compound & symmetry & functional & average volume per atom [Å³/atom] & experiment \\
\hline
MoSe & Pmm2 & r2SCAN+rVV10 & 19.7 & - \\
ScVAsSe$_2$ & R3m & r2SCAN+rVV10 & 21.1 & - \\
RbFeO$_2$ & Pna2$_1$ & r2SCAN+U & 17.2 & RbFeO2 (Pbca): volume = 16.86 Å³/atom (298 K, diffraction) \\
CrSe & P42/mmc & DFT-r2SCAN & 23.9 & CrSe (P63/mmc): volume = 17.69 Å³/atom (diffraction) \\
TiMo$_3$Sn$_2$ & P3m1 & DFT-r2SCAN & 21.8 & - \\
NbVO$_5$ & P4/n & DFT-r2SCAN & 13.2 & - \\
BiCrBPTe$_6$ & P1 & r2SCAN+rVV10 & 29.2 & - \\
Ru$_2$VO$_5$ & C2/c & r2SCAN+U & 10.4 & - \\